Computed values

r2SCAN+U gives monoclinic Li4Ni3Ti5O16 (lithium nickel titanium oxide) (Cm, #8) a theoretical minimum direct energy gap of 0.48 eV.

Experiment gives AgCuZnSnSe4 (alloy, I-4) a band gap of 1.12 eV (film). hybrid DFT (HSE06) gives tetragonal AgCuZnSnSe4 (I-4, #82) a theoretical minimum direct energy gap of 0.79 eV.

hybrid DFT (HSE06) predicts that monoclinic LiCdGaS3 (lithium cadmium gallium sulfide) (Cm, #8) has a theoretical minimum direct energy gap of 2.88 eV, a mass per unit volume of 3.64 g/cm³ and an energy above the convex hull of competing phases of 26 meV/atom.

hybrid DFT (HSE06) predicts that HoAsO4 (I41/amd) (remark: 4f levels left out) has a theoretical minimum direct energy gap of 6.12 eV.

Experimentally, CaGa2S4 (Fddd) has a band gap of 4.2 eV (orthorhombic). r2SCANh predicts that CaGa2S4 (Fddd) has a theoretical minimum direct energy gap of 3.91 eV, a theoretical band gap with SOC of 3.88 eV, a mass per unit volume of 3.31 g/cm³ and an energy above the convex hull of competing phases of -38 meV/atom.

hybrid DFT (HSE06) predicts that Ga2SiS (I-42d) has a theoretical minimum direct energy gap of 2.30 eV and a theoretical band gap with SOC of 2.09 eV.

hybrid DFT (HSE06) predicts that triclinic LiPbP3O9 (P-1, #2) has a theoretical minimum direct energy gap of 6.33 eV.

In experiments on P (black phosphorus, Cmce), the band gap is 0.31 eV (single crystal, direct, bulk). hybrid DFT (HSE06) predicts that trigonal P (P-3m1, #164) has a theoretical minimum direct energy gap of 2.46 eV.

hybrid DFT (HSE06) gives monoclinic InSbS4 (P2/m, #10) a theoretical minimum direct energy gap of 1.27 eV.

r2SCAN+rVV10 gives monoclinic AgCdGaTe3 (silver cadmium gallium telluride) (Cc, #9) a theoretical minimum direct energy gap of 0.58 eV.

hybrid DFT (HSE06) predicts that cubic Ti3GeO8 (P-43m, #215) has a theoretical minimum direct energy gap of 3.97 eV and a theoretical band gap with SOC of 3.88 eV.

When AgAlO2 (Pna21) is measured, the band gap is 2.83 eV. hybrid DFT (HSE06) gives 2H delafossite AgAlO2 a theoretical minimum direct energy gap of 4.09 eV, a theoretical band gap with SOC of 2.87 eV, a mass per unit volume of 6.28 g/cm³ and an energy above the convex hull of competing phases of -32 meV/atom.

hybrid DFT (HSE06) gives AgZrF6 (I4/m) a theoretical minimum direct energy gap of 3.03 eV, a mass per unit volume of 3.46 g/cm³ and an energy above the convex hull of competing phases of 11 meV/atom.

Experiment gives CuNbO3 (C2/m) a smallest direct gap of 2.09 eV (powder, diffuse reflectance) and a band gap of 2.0 eV (monoclinic). hybrid DFT (HSE06) predicts that monoclinic CuNbO3 (copper niobium oxide) (C2/m, #12) has a theoretical minimum direct energy gap of 2.25 eV and a theoretical band gap with SOC of 2.20 eV.

hybrid DFT (HSE06) predicts that CuAl5Te8 (P-42m) has a theoretical minimum direct energy gap of 1.74 eV.

hybrid DFT (HSE06) predicts that Ca5Si2O8(SO4) (Pnma) has a theoretical minimum direct energy gap of 6.22 eV.

hybrid DFT (HSE06) gives BaBS3 (P21/c) a theoretical minimum direct energy gap of 3.88 eV.

hybrid DFT (HSE06) predicts that monoclinic Ag2HgSnTeSe3 (Cm, #8) has a theoretical minimum direct energy gap of 0.19 eV.

hybrid DFT (HSE06) gives SrCa3SiN4 (I41/a) a theoretical minimum direct energy gap of 2.63 eV, a theoretical band gap with SOC of 2.38 eV, a mass per unit volume of 3.41 g/cm³ and an energy above the convex hull of competing phases of 52 meV/atom.

hybrid DFT (HSE06) gives orthorhombic Mg2GaPN4 (Pmn21, #31) a theoretical minimum direct energy gap of 4.09 eV.

hybrid DFT (HSE06) predicts that orthorhombic Ca4CrN4 (calcium chromium nitride) (Pnma, #62) has a theoretical minimum direct energy gap of 2.43 eV.

hybrid DFT (HSE06) predicts that cubic ordered Mg0.75Cd0.25S (P-43m, #215) has a theoretical minimum direct energy gap of 3.77 eV, a theoretical band gap with SOC of 3.74 eV, a mass per unit volume of 2.79 g/cm³ and an energy above the convex hull of competing phases of 17 meV/atom.

Experimentally, Lu2Si2O7 (C2/m) has an optical gap of 7.15 eV (10 K, exciton peak in synchrotron VUV luminescence excitation) and a density of 6.23 g/cm³ (thortveitite type, monoclinic). r2SCANh predicts that C-type Lu2Si2O7 has a theoretical minimum direct energy gap of 6.24 eV, a theoretical band gap with SOC of 6.22 eV, a mass per unit volume of 6.26 g/cm³ and an energy above the convex hull of competing phases of -22 meV/atom.

hybrid DFT (HSE06) gives CuGaAl4Se8 (P-42m) a theoretical minimum direct energy gap of 2.22 eV.